Computed values

Task: estimate the HSEsol result for trigonal KY2AuO4 in P-3m1.
Answer: calculated smallest direct band-gap energy Eg,dir 3.63 eV, crystallographic density Dx 6.28 g/cm³ and formation energy ΔEcp relative to the most competing phases 48 meV atom⁻¹

Task: estimate the HSE result for orthorhombic MgGaON in Pca21.
Answer: calculated electronic band gap 3.43 eV

Task: estimate the r²SCAN result for tetragonal YZr4N4 in I4/m.
Answer: crystallographic density Dx 6.71 g/cm³, formation energy ΔEcp relative to the most competing phases 37 meV atom⁻¹, crystal binding energy relative to isolated atoms 6.85 eV atom⁻¹ and D(EF) 0.33 per eV per atom

Q: What does r²SCAN give for trigonal Sr4AgTe5 in P3m1?
A: The volume is 36.6 Å3/atom.

Task: estimate the r2SCAN+rVV10 result for PtInTe in Pbca.
Answer: ⟨γ⟩_Wulff 0.99 J m⁻², fraction of the Wulff shape covered by the predominant {hkl} family 23 %, ECS flatness 1.22, elongation of the equilibrium morphology 1.08, sphericity of the equilibrium crystal shape 0.95 and ΔEf (5 nm particle) -0.362 eV atom⁻¹

Q: What does r²SCAN give for tetragonal Nb3Ir5 in P4/mmm?
A: The formation enthalpy is -0.60 eV atom⁻¹.

Q: What does r²SCAN give for trigonal Ni3Al2Ge in P-3m1?
A: The crystallographic density Dx is 7.08 g/cm³, the formation energy ΔEcp relative to the most competing phases is 72 meV atom⁻¹, the crystal binding energy relative to isolated atoms is 4.64 eV atom⁻¹ and the D(EF) is 0.32 per eV per atom.

As measured, NH4Be2(BO3)F2 (R32) has an optical gap of 8.12 eV (UV absorption edge).
Q: What does HSE give for rhombohedral ABBF in R3?
A: The calculated smallest direct band-gap energy Eg,dir is 8.09 eV.

Q: What does r²SCAN give for NbAl in Cmmm?
A: The shear elastic modulus is 75 GPa and the Young's modulus E is 194 GPa.

Q: What does HSE give for Ca4Lu2O7 in R-3m?
A: The calculated electronic band gap is 5.29 eV.

Q: What does r²SCAN give for tetragonal barium oxide(112) surface in I41md (remark: may be polar)?
A: The specific surface energy is 0.67 J m⁻².

Q: What does r²SCAN give for an isolated Cu solute atom in orthorhombic ScWB2 in Cmcm?
A: The E_sol(Cu) is 1.13 eV, the solution enthalpy ΔH_sol of Cu at the solid solubility limit is 1.28 eV, the misfit volume of Cu is -0.6 Å³ and the heat of solution at saturation minus that from the element is 0.15 eV.